formula  space group  case  method  remark  result  experiment
In2Te5  C2/m, #12  ε_[010] = +2.25%, uniaxial  r2SCAN+D3(BJ)  -  lattice parameter along the a axis 13.58 Å; length of lattice vector b 4.429 Å; cell parameter along the c axis 9.851 Å; ρ 5.875 g/cm3; average nearest-neighbour interatomic distance 2.821 Å; min. Te–1NN distance 2.743 Å  -
ZrInAl2  I-4m2  -  rev-vdW-DF2  -  average volume per atom 19.2 Å3/atom  -
InGa4AlN6  P3m1, #156  -  PBEsol  -  B0 178 GPa  -
Ga2Te5  C2/m  -  r2SCAN+rVV10  -  E_f -0.28 eV atom⁻¹  -
Mg4Sc4ZnCu  Cmmm, #65  -  HSE06  -  D(E) averaged from about 0.2 eV below to about 0.2 eV above EF 0.558 states/eV per atom  -
InBNAs  R3m, #160  shear strain of +3% between the [1-100] and [0001] directions  r2SCAN  -  average nearest-neighbour interatomic distance 1.836 Å; min. In–1NN distance 2.169 Å; distance from In to its farthest first-shell neighbor 2.177 Å  -
Ca4N2HI  R-3m  -  HSE06  -  calculated smallest direct gap 3.257 eV  -
SnCuGe  F-43m, #216  -  HSE06  -  average volume per atom 19.9 Å3/atom  -
Ga2S2Te  I41md, #109  -  evGW0@r2SCAN  -  calculated band gap 3.70 eV  -
CdVO3  Cmcm  -  r2SCAN  -  net magnetization 0.20 μ_B/atom  CdVO3 (Pnma): net moment = 0.2 μB/atom (roughly, at 2 K, by SQUID magnetometry, on a polycrystal)
ZrTa3C4  Pm-3m, #221  -  optB88-vdW  -  D(E) averaged from about 0.2 eV below to about 0.2 eV above EF 0.295 states/eV per atom  -
In2SnTe4S  P1, #1  -  r2SCAN  doubtful: it relaxed to a cell whose proportions differ from the given one's by over 8%  average volume per atom 39.6 Å3/atom  -
MnP-type NiSi  Pnma, #62  (100) biaxial strain, ε = -1%  HSE06  -  lowest ω_opt(Γ) (< 0 if imaginary) 163.2 cm⁻¹  -
RuAl2  I4/mmm, #139  -  PET-OMAD-S (machine-learned potential)  -  isotropic shear modulus μ (Hill approximation) 108.9 GPa; Hill Young's modulus EH 268.1 GPa; elastic stiffness coefficient c11 281.1 GPa; elastic stiffness coefficient c12 114.9 GPa; elastic stiffness coefficient c13 112.4 GPa; elastic stiffness coefficient c33 254.9 GPa  -
Pb3ZnSTeSe2  Amm2, #38  -  PET-OMAD-S (machine-learned potential)  -  average volume per atom 28.6 Å3/atom  -
Mg4PdGa  I422, #97  -  HSE06  -  calculated band gap 0.00 eV  -
CoPtCu10  C2/m, #12  -  PET-OMat-S (machine-learned potential)  -  B0 151 GPa  -
YIn2ScO6  P1, #1  using the La2YScO6 cell parameters  M08-HX  -  calculated band gap 5.86 eV  -
Pd4GeSi  P4/mmm  -  HSE06  -  average volume per atom 15.8 Å3/atom  -
Na3Sr3AsSb2  P-62m, #189  1.5 GPa  r2SCAN+SOC  -  average volume per atom 29.2 Å3/atom  -
wurtzite BP  P63mc  -  CAM-B3LYP  -  calculated band gap 4.76 eV  BP (adamantine, F-43m): band gap = 2.0 eV (300 K)
4H-ZnS  P63mc, #186  +1% axial strain along [0001] at fixed cross-section  PBEsol  -  total energy per atom referenced to zero strain 0.452 meV per atom; tension-positive uniaxial stress 1.456 GPa  -
ordered In0.5Ga0.5N  R3m, #160  -  PET-OMAD-S (machine-learned potential)  -  average volume per atom 13.4 Å3/atom  -
Ba2SrMnReO8  R3m  -  HSE06  doubtful: the cell and its end members may not have kept one structure  mixing enthalpy with respect to R-3m Ba2SrMn2O8 and R-3m Ba2SrRe2O8 12.67 meV per atom  -
HfTiVN3  P3m1  -  r2SCAN  -  lowest ω_opt(Γ) (< 0 if imaginary) 135.5 cm⁻¹  -
Te2As2Se  R-3m, #166  -  rev-vdW-DF2  -  B0 38 GPa  -
MgAg2SiS4  P-42m  -  PBEsol  doubtful: two programs disagree under PBEsol  conduction-band effective mass 0.35 m_e  -
SrAg6F8  R-3, #148  -  r2SCAN  doubtful: it relaxed to a cell whose proportions differ from the given one's by over 8%  B0 61 GPa  -
TaRu3Al2  P4/mmm, #123  -  r2SCAN  -  ρ 10.51 g/cm3; average nearest-neighbour interatomic distance 2.623 Å; lattice parameter along the a axis 3.071 Å; cell parameter along the c axis 9.012 Å; average distance from the Al site to its 14 nearest neighbors 2.803 Å  -
AgIn2PSe2  I-4m2  -  r2SCAN  -  E_f -0.47 eV atom⁻¹  -
Mg3IrNi2In3  P-62m, #189  -  PBEsol+DMFT  -  largest persistent d-electron local moment in the paramagnet 0.070 μ_B; max. d-shell μ_inst 0.935 μ_B; quasiparticle mass enhancement 1.169  -
WSi3C4  Amm2, #38  -  LDA  -  D(E) averaged from about 0.2 eV below to about 0.2 eV above EF 0.313 states/eV per atom  -